[PBE+D3(BJ)] Hf1 S1 Se1 (#156): lattice constant a = 3.656 Å, lattice constant c = 5.925 Å, density = 7.010 g/cm³, mean distance to the nearest neighbour = 2.579 Å, shortest distance from Se to its first shell of neighbours = 2.668 Å, longest distance from Se to its first shell of neighbours = 2.668 Å
[GGA-PBEsol] Ge1 O4 Ti1 (#164), [11-20] axis strained uniaxially by +0.75%: lattice constant a = 5.737 Å, lattice constant c = 18.94 Å, density = 2.258 g/cm³, mean distance to the nearest neighbour = 1.754 Å, shortest distance from Ge to its first shell of neighbours = 1.737 Å, longest distance from Ge to its first shell of neighbours = 1.744 Å
[GGA-PBEsol] 8H-SiC (#186): lattice constant a = 3.079 Å, lattice constant c = 20.14 Å, density = 3.221 g/cm³, mean distance to the nearest neighbour = 1.886 Å, shortest distance from C to its first shell of neighbours = 1.885 Å, longest distance from C to its first shell of neighbours = 1.893 Å; vs experiment: a = 3.078, c = 20.108 Å (8H); SiC (6H, P63mc): density = 3.22 g/cm³ (ceramic, commercial pressure-densified, proprietary additives)
[GGA-PBE] Mn1 Ni5 Pt6 (#123): lattice constant a = 2.738 Å, lattice constant c = 21.83 Å, density = 15.41 g/cm³, mean distance to the nearest neighbour = 2.650 Å
[GGA-PBE] Nb1 O6 Sr2 Ti1 (#123), [001] axis strained uniaxially by -2%: lattice constant a = 4.020 Å, lattice constant c = 7.850 Å, density = 5.392 g/cm³, mean distance to the nearest neighbour = 2.130 Å, shortest distance from Ti to its first shell of neighbours = 1.946 Å, longest distance from Ti to its first shell of neighbours = 2.010 Å
[GGA-PBEsol] Ta5N6 (P63/mcm), +2% biaxial strain in the (0001) plane: lattice constant a = 5.275 Å, lattice constant c = 10.22 Å, density = 13.34 g/cm³, mean distance to the nearest neighbour = 2.151 Å, shortest distance from N to its first shell of neighbours = 2.138 Å, longest distance from N to its first shell of neighbours = 2.204 Å; vs experiment: unstrained Ta5N6 (hexagonal, P63/mcm): a = 5.213, c = 10.426 Å
[GGA-PBE] Ta2Ni3Ga (P63/mmc): lattice constant a = 4.906 Å, lattice constant c = 7.754 Å
[GGA-PBEsol] CsCl-type HfCo, at a pressure of 12 GPa (remark: not the ground state): lattice constant a = 3.042 Å, density = 14.01 g/cm³, mean distance to the nearest neighbour = 2.634 Å, shortest distance from Co to its first shell of neighbours = 2.634 Å, longest distance from Co to its first shell of neighbours = 2.634 Å, change in volume = -6.494 %; vs experiment: HfCo (Pm-3m) at ambient pressure: a = 3.164 Å (diffraction)
[GGA-PBEsol] Ga1 N1, [1-100] axis strained uniaxially by +2.4%: lattice constant a = 3.233 Å, lattice constant c = 5.163 Å, density = 6.045 g/cm³, mean distance to the nearest neighbour = 1.952 Å, shortest distance from Ga to its first shell of neighbours = 1.952 Å, longest distance from Ga to its first shell of neighbours = 1.963 Å; vs experiment: unstrained Ga1 N1 (hexagonal, P63mc): a = 3.189, c = 5.186 Å; unstrained Ga1 N1 (wurtzite, P63mc): density = 6.095 g/cm³ (300 K)
[r²SCAN] S2 Se1 Zn3 (#119), under biaxial strain of -1.5% in the (001) plane: lattice constant a = 3.816 Å, lattice constant c = 16.72 Å, density = 4.626 g/cm³, mean distance to the nearest neighbour = 2.349 Å, shortest distance from Zn to its first shell of neighbours = 2.334 Å, longest distance from Zn to its first shell of neighbours = 2.421 Å
[GGA-PBEsol] Ru6 Si4 Sr1 Zr1 (#191): lattice constant a = 5.484 Å, lattice constant c = 7.236 Å, density = 7.909 g/cm³, mean distance to the nearest neighbour = 2.516 Å, shortest distance from Ru to its first shell of neighbours = 2.373 Å, longest distance from Ru to its first shell of neighbours = 2.742 Å
[GGA-PBE] K1 La1 Pt2 Sb2 (#25), under biaxial strain of -1.5% in the (001) plane: lattice constant a = 4.427 Å, lattice constant b = 4.522 Å, lattice constant c = 7.982 Å, density = 8.434 g/cm³, mean distance to the nearest neighbour = 2.884 Å, shortest distance from K to its first shell of neighbours = 3.440 Å